We ran DD-RSH-CAM on Mg4 N6 Nb1 Ta1 (No. 8) (at 5 GPa) and found that its calculated smallest direct gap is 3.384 eV.
When As1 Ca1 I1 Mg1 (No. 166) is calculated with r²SCAN+rVV10, the calculated smallest direct gap is 2.862 eV.
When Hf2 Pt1 S8 Sn1 (No. 156) is calculated with DFT-HSE06, the calculated smallest direct gap is 2.266 eV.
We ran MVS on Se (No. 63) and found that its calculated smallest direct gap is 1.416 eV. Experimentally, Se (P3221) has a smallest direct gap of 1.95 eV (at an unstated temperature).